{"compound": "Ag3TeI", "space_group": "Pmmn, #59", "method": "r2SCAN+rVV10", "calculated Eg (direct) [eV]": 0.56}
{"compound": "NaLi2H3", "space_group": "Immm, #71", "method": "r2SCANh", "calculated Eg (direct) [eV]": 4.55, "ρ_calc [g cm⁻³]": 1.08}
{"compound": "Ba2YPaO6", "space_group": "R-3, #148", "method": "HSE06", "calculated Eg (direct) [eV]": 5.54}
{"compound": "SrNpN3", "space_group": "Pm-3m", "method": "HSE06", "calculated Eg (direct) [eV]": 0.83}
{"compound": "Pb2(CO3)F2", "space_group": "C2, #5", "method": "HSE06", "calculated Eg (direct) [eV]": 4.42}
{"compound": "BaPbBr3Cl", "space_group": "P21/m, #11", "method": "HSE06", "calculated Eg (direct) [eV]": 4.29, "calculated SOC-corrected band gap [eV]": 3.48}
{"compound": "TlBAs2", "space_group": "I-42d, #122", "method": "HSE06", "calculated Eg (direct) [eV]": 0.63}
{"compound": "Cd2InAsTe", "space_group": "R3m, #160", "method": "r2SCANh", "calculated Eg (direct) [eV]": 0.88, "ρ_calc [g cm⁻³]": 6.01}
{"compound": "RbCdScSe3", "space_group": "Cmcm, #63", "method": "HSE06", "calculated Eg (direct) [eV]": 2.70}
{"compound": "Ba2ZnTeO6", "space_group": "Fm-3m, #225", "method": "r2SCAN+rVV10", "calculated Eg (direct) [eV]": 1.63}
{"compound": "scandium oxide chloride (ScOCl)", "space_group": "R-3m, #166", "method": "HSE06", "calculated Eg (direct) [eV]": 5.98}
{"compound": "KAgBr2", "space_group": "R-3m, #166", "method": "HSE06", "calculated Eg (direct) [eV]": 3.79}
{"compound": "In3SnPS3", "space_group": "P3m1, #156", "method": "HSE06", "calculated Eg (direct) [eV]": 1.14}
{"compound": "tin(II) sulfate (SnSO4)", "space_group": "P21/m, #11", "method": "HSE06", "calculated Eg (direct) [eV]": 5.38}
{"compound": "Cs2(NH2)F", "space_group": "Cm", "method": "HSE06", "calculated Eg (direct) [eV]": 4.07}
{"compound": "BaHfN2", "space_group": "P4/nmm", "method": "r2SCAN", "calculated Eg (direct) [eV]": 1.67, "measured": "smallest direct gap = 2.18 eV (298 K, diffuse reflectance)"}